Within r2SCAN+rVV10, ordered AlSn0.5Si0.5Se3 [P1] is found to have a total magnetic moment per atom of 0.00 μB per atom.
bismuth indate (BiInO3) [Pnma] was studied in HSE06+D3, where its total magnetic moment per atom equals 0.00 μB per atom.
Measurements on YAgTe2 (P3m1) find a density of 6.6 g/cm³ (trigonal, CuScS2 type, X-ray). YAgTe2 [P3m1] was studied in r2SCAN+rVV10, where its density equals 5.99 g/cc, its signed distance to the hull of all other phases (positive above) equals 31 meV/atom and its E_coh per atom equals 4.18 eV atom⁻¹.
Li10Mn2O7 [C2] was studied in GGA-PBE, where its total magnetic moment per atom equals 0.00 μB per atom.
LiSnBr3 [R-3c] was studied in r2SCAN+rVV10, where its mean atomic volume equals 31.3 Å³ per atom.
Sb2Te2Se [R-3m] was studied in r2SCAN+D4, where its mean atomic volume equals 31.1 Å³ per atom.
Within r2SCAN+U, KPbVO4 [P-3m1] (no spin) is found to have a density of 5.26 g/cc.
UZr2Nb2 [R-3m] was studied in GGA-PBE, where its density equals 9.88 g/cc, its signed distance to the hull of all other phases (positive above) equals 140 meV/atom, its E_coh per atom equals 6.39 eV atom⁻¹ and its total DOS at the Fermi energy equals 1.09 per eV per atom.
PbGeF4 [P4/nmm] was studied in r2SCAN+rVV10, where its mean atomic volume equals 14.4 Å³ per atom.
Within r²SCAN, CaIn2Te4 [I422] is found to have a mean atomic volume of 34.6 Å³ per atom.
Ac2NiTcO6 [P21] was studied in r2SCAN+U, where its density equals 8.99 g/cc and its signed distance to the hull of all other phases (positive above) equals 19 meV/atom.
Li3Mn2BeP3 [Cm] was studied in r²SCAN, where its total magnetic moment per atom equals 0.00 μB per atom.
As measured, Sr2CrO4 (I4/mmm) has a band gap of 0.3 eV (film, in-plane optical conductivity). Within PBEsol+DMFT at 600 K with U = 8.5 eV, paramagnetic, alpha-Sr2CrO4 (u: 8.5, double counting: following, kelvin: 600) is found to have an energy gap from paramagnetic DMFT of 0.0 eV, a largest PM-state long-lived site magnetic moment along one axis calculated with DMFT of 1.9 μ_B and a maximum instantaneous local moment along a single axis (DMFT) of 2.31 μ_B.
cesium tetraiodoaluminate (CsAlI4) [I41/a] was studied in r2SCAN+rVV10, where its formation energy equals -1.14 eV atom⁻¹.
SrGa4As4 [P-3m1] was studied in GGA-PBE, where its formation energy equals -0.49 eV atom⁻¹.
Within GGA-PBE, K2NpO4 [I4/mmm] is found to have a total magnetic moment per atom of 0.00 μB per atom.
Within r2SCAN+D4, P2S16 [P1] is found to have a mean atomic volume of 27.2 Å³ per atom.
Within r²SCAN, namansilite (NaMnSi2O6) is found to have a transport spin polarization for the optimal current direction of 0.0 %, a maximum altermagnetic spin splitting of 0.00 eV and an average AM spin splitting of 0.000 eV.
Mn2Se2S [C2/m] was studied in r²SCAN, where its formation energy equals -0.80 eV atom⁻¹.
Within r2SCAN+D4, (H2SO4)2(N3S4)(HSO4) [P1] is found to have a density of 1.94 g/cc and a signed distance to the hull of all other phases (positive above) of 125 meV/atom.
Experiment gives CrTiF5 (C2/c) a saturation moment per atom of 0.254 μB. CrTiF5 [C2/m] was studied in GGA-PBE, where its maximum on-site magnetic moment equals 3.01 μ_B, its saturation magnetisation μ_0M_s equals 0.00 T, its absolute value of the spin polarization at E_F equals 0.0 % and its lowest energy among non-FM spin configurations, referenced to FM equals -2 meV per magnetic atom.
Within r2SCAN+rVV10, LaIrI [P63/mmc] is found to have a total magnetic moment per atom of 0.00 μB per atom.
Within r2SCAN+rVV10, RbMn2Zn2As3 [P-4m2] is found to have a maximum on-site magnetic moment of 3.98 μ_B, a saturation magnetisation μ_0M_s of 0.00 T and a lowest energy among non-FM spin configurations, referenced to FM of -242 meV per magnetic atom.
Within GGA-PBE, Mg5Be2B12 [P6/mmm] is found to have a B_0 of 143 GPa.